Computed values

Ge4H, isolated sheet / HSE06 hybrid DFT / calculated minimum direct energy gap: 0.808 eV
monoclinic InSe [No. 12], isolated sheet, 3-layer / DFT-LDA / E_vac − E_VBM: 5.7 eV
2H-WSSe, isolated sheet, 3-layer / rSCAN (remark: doubtful) / E_vac − E_VBM: 3.8 eV
Sn2CdCl6 [No. 162] / PET-OMat-S (machine-learned potential) / mean atomic volume: 29 Å3/atom
Ru2ClBr5 [No. 38] / PBE+D3(BJ) / lattice parameter a: 5.799 Å / lattice parameter b: 11.09 Å / unit-cell parameter c: 6.318 Å
Si5C3Ge2 [No. 119] / MACE-MPA-0 (machine-learned potential) (remark: doubtful: it relaxed to a cell whose proportions differ from the given one's by over 8%) / ΔE_f: 0.1 eV/atom
GeSi3 [No. 160], neutral V_{Si} (next to 4 Si), 28-atom supercell / DFT (PBEsol) / mean outward relaxation of the nearest neighbours around the defect: -0.582 Å / maximum change in position of a host atom: 2.146 Å
Sn8AuPd, (010) thin film, roughly 12 angstroms thick, using the ordered phase's crystallographic axes / DFT (PBEsol) / WF: 4.1 eV
BiSbSeTe2 (010) [No. 8], 4.2 Å thin film / HSE06@PBE / E_vac − E_VBM: 5.2 eV
CrF2 [No. 14], O_{F}, 12.5% O doping, -1.2% biaxial strain in the (100) plane / DFT (PBE) / cell spin magnetic moment: 15 μ_B / highest spin magnetic moment among all atomic sites: 4.008 μ_B
β-Li2SO4 [P21/c], (100) surface, 8.1 Å film / MACE-MPA-0 (machine-learned potential) / surface energy γ: 0.3 J/m2
Mo2W3 [No. 12] / EAM (force field) / mean atomic volume: 16 Å3/atom
4H-SnS2 [P63mc], sheet, 3 layers / PBE+D3 / electron affinity χ: 5.3 eV [experimental value: SnS2 (P-3m1): electron affinity 4.16 eV (single crystal, 300 K, slight surface contamination, possible band bending, XPS and IPES)]
Cd2SSe [No. 31], neutral S_{Se}, vs. pure elements, 32 atoms/cell / MACE-MPA-0 (machine-learned potential) / ΔE_f: 0.0 eV
NbTaO4 [No. 47] / DFT (PBEsol) / mean atomic volume: 12 Å3/atom
arsenopyrite (FeAsS), (010) surface, 5.6 Å thin film / HSE06 hybrid DFT (remark: doubtful) / electron affinity χ: 4.3 eV
SnNaP (11-20) [No. 186], 3.8 Å thin film / PET-MAD-S 1.6 (machine-learned potential) / surface energy γ: 0.6 J/m2
IrSnO4 [No. 109], neutral Sn_{Ir}, 24-atom supercell / DFT (PBEsol) / mean outward relaxation of the nearest neighbours around the defect: 0.047 Å / maximum change in position of a host atom: 0.064 Å
C15 Zn2Hf [No. 227], vanadium on the Hf site, substitution level 1/8 / r2SCAN meta-GGA / DOS near E_F (about ±0.4 eV): 0.846 states/eV per atom / cell spin magnetic moment: 0.000 μ_B / highest spin magnetic moment among all atomic sites: 0.001 μ_B
GaAl3In2Sb2As4 [No. 5] / r2SCAN meta-GGA / ΔE_f: -0.4 eV/atom
Li2AgNaS2 [No. 115] / SCAN (remark: doubtful: it includes the strain energy of another functional's geometry) / enthalpy of mixing ΔH_mix from the F-43m end members NaLiS and AgLiS: 4.984 meV per atom
GaAlN2 [No. 8] / MACE-MPA-0 (machine-learned potential) / frequency of the highest optical mode at Γ in the computed cell: 699.4 cm-1
HfRu [R-3m] / PET-OMAD-S (machine-learned potential) / mean atomic volume: 16 Å3/atom [experimental value: HfRu (Pm-3m): volume 16.90 Å³/atom (diffraction)]
monoclinic Cr3S4 (001), 10.8 Å thin film / DFT (PBE) / surface energy γ: 1.2 J/m2
SnZrS2Se2 [No. 6], isolated sheet, 1 layer thick / PET-MAD-S 1.6 (machine-learned potential) (remark: doubtful: it includes the strain energy of another functional's geometry) / ΔE_f: -1.0 eV/atom
HgKAs (11-20) [No. 194], 9.0 Å thin film / r2SCAN meta-GGA / mean nearest-neighbour distance: 2.787 Å / vertical distance between the film's topmost and bottommost nuclei: 7.269 Å / separation of the closest pair of atoms: 2.482 Å
Cs2Rb2WSeO6 [P3] / DFT-LDA (remark: doubtful) / direction-averaged hole mass m_h (harmonic mean): 1.017 m_0
AlFe3 [No. 225] / r2SCAN+rVV10 / DOS near E_F (about ±0.4 eV): 0.758 states/eV per atom / spin polarization ratio near the Fermi energy: -54.83 % / highest spin magnetic moment among all atomic sites: 2.634 μ_B [experimental value: ordered moment 2.14 μB (ordered bcc, for Fe, Fe site with eight Fe neighbours)]
Ba4Te3Se [No. 221] / DFT (PBEsol) / frequency of the highest optical mode at Γ in the computed cell: 113.3 cm-1 / enthalpy of mixing ΔH_mix from the Fm-3m end members BaTe and BaSe: 24.37 meV per atom
BiSbTe3 [C2/m], sheet, 2 layers / PBEsol+D3 / electron affinity χ: 4.2 eV
PdFe [No. 194] / DFT (PBE) / DOS near E_F (about ±0.2 eV): 0.773 states/eV per atom / Fermi-surface average of v_F: 3.761 10⁵ m/s / spin polarization ratio near the Fermi energy: -64.09 % / highest spin magnetic moment among all atomic sites: 2.976 μ_B [experimental value: PdFe (CuAu type, P4/mmm): ordered moment 2.9 μB (for Fe, ordered state)]
CdSn2SeTe2 [No. 156], P_{Se}, substitution level 1/4 / r2SCAN meta-GGA / lattice parameter a: 4.329 Å / unit-cell parameter c: 10.60 Å / average bond length at the dopant site (6 nearest neighbors): 2.835 Å / per-atom volume change ΔV/V_0: -2.026 %